Calculated properties

According to GFN1-xTB (tight binding), graphite (C) in P6_3/mmc, #194 ((0001) biaxial strain, ε = +2.4%) has an average volume per atom of 9 Å^3/atom. Experiment gives unstrained C (P63/mmc) a volume of 8.82 Å³/atom (diffraction). According to DFT (PBEsol), zinc-blende BeTe has an average volume per atom of 22 Å^3/atom. At the DFT (PBE) level, A15 Mo3Ga in Pm-3n, #223 shows an average volume per atom of 15 Å^3/atom. In experiments on it, the volume is 15.05 Å³/atom (45 K, diffraction). According to r2SCAN meta-GGA, In3Sn in I4/mmm, #139 has an average volume per atom of 27 Å^3/atom. At the vdW-DF-C09 level, LaAuSn in P63mc shows an average volume per atom of 25 Å^3/atom. At the PBE+D3(BJ) level, GaAlO3 in R3m, #160 ((0001) biaxial strain, ε = +1%) shows an average volume per atom of 10 Å^3/atom. According to PET-MAD-S 1.6 (machine-learned potential), ordered ZnTe0.5S0.5 in P-4m2, #115 has an average volume per atom of 24 Å^3/atom. At the DFT-LDA level, rock-salt TaC in Fm-3m (at 4 GPa) shows an average volume per atom of 11 Å^3/atom. In experiments on TaC (Fm-3m) at ambient pressure, the volume is 11.04 Å³/atom (diffraction). According to MACE-MPA-0 (machine-learned potential), Ta2NbC3 in I4/mmm, #139 has an average volume per atom of 11 Å^3/atom. At the DFT-LDA level, BaPbMo2O8 in I-4, #82 shows an average volume per atom of 15 Å^3/atom. At the DFT (PBE) level, D022 NbAl3 in I4/mmm shows an average volume per atom of 16 Å^3/atom. According to PET-OMat-S (machine-learned potential), Li2O in Fm-3m has an average volume per atom of 8 Å^3/atom. Measurements on it find a volume of 8.26 Å³/atom (diffraction). According to PET-OMAD-S (machine-learned potential), Ga3P2Sb in P3m1 has an average volume per atom of 23 Å^3/atom. According to DFT (PBE), HfZrCSi in P4/mmm, #123 has an average volume per atom of 16 Å^3/atom. According to r2SCAN meta-GGA, NaS4I in I41/amd has an average volume per atom of 29 Å^3/atom. According to PET-MAD-S 1.6 (machine-learned potential), rutile SnO2 in P42/mnm has an average volume per atom of 12 Å^3/atom. Experimentally, it has a volume of 11.92 Å³/atom (diffraction). At the r2SCAN+rVV10 level, LiGaO2 in I41/amd shows an average volume per atom of 9 Å^3/atom. In the lab, LiGaO2 (Pna21) shows a volume of 10.75 Å³/atom (diffraction). At the DFT-LDA level, AlNi in R-3m, #166 shows an average volume per atom of 12 Å^3/atom. In the lab, AlNi (Pm-3m) shows a volume of 11.96 Å³/atom (diffraction). According to PBE+D3, Lu in P63/mmc (at 0.5 GPa) has an average volume per atom of 27 Å^3/atom. When Lu (P63/mmc) at ambient pressure is measured, the volume is 29.69 Å³/atom (diffraction). According to GFN1-xTB (tight binding), InAl2PAs2 in P3m1, #156 (under uniaxial strain of -1.5% in the [1-100] direction) has an average volume per atom of 23 Å^3/atom. At the rev-vdW-DF2 level, Co2ZrSi2 in I4/mmm shows an average volume per atom of 13 Å^3/atom. At the PET-OMAD-S (machine-learned potential) level, GaBSb2 in P-4m2 shows an average volume per atom of 23 Å^3/atom. According to DFT (PBEsol), bcc Li ((111) biaxial strain, ε = -0.75%) has an average volume per atom of 20 Å^3/atom. In experiments on unstrained Li (Im-3m), the volume is 21.05 Å³/atom (20 K, diffraction). According to DFT (PBE), Hf2TaC3 in P-3m1, #164 has an average volume per atom of 12 Å^3/atom.